Simulation summary

Formula  Space group  Method  Remark  Lattice parameter along the a axis [Å]  Unit cell dimension b [Å]  c-axis length [Å]  Angle β between lattice vectors a and c [deg]  measured
Hg₃Se₂Br₂  C2/m  revPBE  it relaxed far from the starting structure  20.367  10.177  10.244  87.43  a = 17.529, b = 9.408, c = 9.775 Å (on the paper's own axes)